{"formula": "potassium cobalt zirconium fluoride (KCoZrF₇)", "sg": "Cmcm, orthorhombic", "xc": "PBE+U", "mean atomic volume [Å³/atom]": 14.7}
{"formula": "HfWTi2O8", "sg": "Cm", "case": "+4.5% uniaxial strain along [010]", "xc": "DFT (PBE)", "D(E) averaged from about 0.4 eV below to about 0.4 eV above EF [states/eV per atom]": 0.320}
{"formula": "lead titanium tantalum oxide (Pb₂TiTaO₆)", "sg": "Fm3̄m, cubic", "case": "at a pressure of 4 GPa", "xc": "DFT (PBEsol)", "D(E) averaged from about 0.2 eV below to about 0.2 eV above EF [states/eV per atom]": 0.281}
{"formula": "WMoSe4", "sg": "Pmma", "case": "+0.5% biaxial strain in the (001) plane", "xc": "HSE06@PBE", "calculated minimum direct band gap [eV]": 1.534, "expt.": "unstrained WMoSe4 (alloy, P63/mmc): smallest direct gap = 1.56 eV (optical absorption at room temperature)"}
{"formula": "NiAs-type CrTe", "sg": "P63/mmc", "case": "+2.4% biaxial strain in the (11-20) plane, other dimensions held", "xc": "DFT (PBEsol)", "magnetic moment [μB/atom]": 1.82, "expt.": "unstrained CrTe (P63/mmc): saturation moment per atom = 1.25 μB"}
{"formula": "NiCoGeSi", "sg": "Pm, monoclinic", "case": "(001)-plane biaxial strain: +1%", "xc": "PET-OMat-S (machine-learned potential)", "strain energy [meV atom⁻¹]": 1.814, "average in-plane stress (σxx + σyy)/2 (tensile > 0) [GPa]": 2.324}
{"formula": "Na2LaYO4", "sg": "C2/m", "case": "-3% uniaxial strain along [100]", "xc": "LDA (VWN)", "calculated band gap [eV]": 3.93}
{"formula": "mercury bismuth oxide (HgBiO₂)", "sg": "P6₃/mmc, hexagonal", "case": "at a pressure of 6 GPa", "xc": "DFT (PBE)", "a-axis length [Å]": 3.525, "unit cell dimension c [Å]": 13.90, "ρ [g/cc]": 9.804, "average nearest-neighbor distance [Å]": 2.272, "shortest O nearest-neighbour distance [Å]": 2.235, "largest O–ligand distance in the first coordination shell [Å]": 2.384}
{"formula": "magnesium cadmium zinc oxide (Mg₃CdZn₂O₆)", "sg": "Cm, monoclinic", "xc": "LAK", "calculated band gap [eV]": 1.98}
{"formula": "cubic MoC", "sg": "Fm-3m", "xc": "r2SCAN meta-GGA", "heat of formation [eV per atom]": 0.11, "expt.": "MoC (phase not stated): formation enthalpy = -0.148 eV/atom (298.15 K)"}
{"formula": "VNI", "case": "atomically thin sheet, lattice parameters set to TaNI values", "xc": "DFT-LDA", "D(E) averaged from about 0.2 eV below to about 0.2 eV above EF [states/eV per atom]": 0.944}
{"formula": "iron nickel silicide (FeNiSi₄)", "sg": "P4/mmm, tetragonal", "xc": "DFT (PBEsol)", "B0 [GPa]": 183}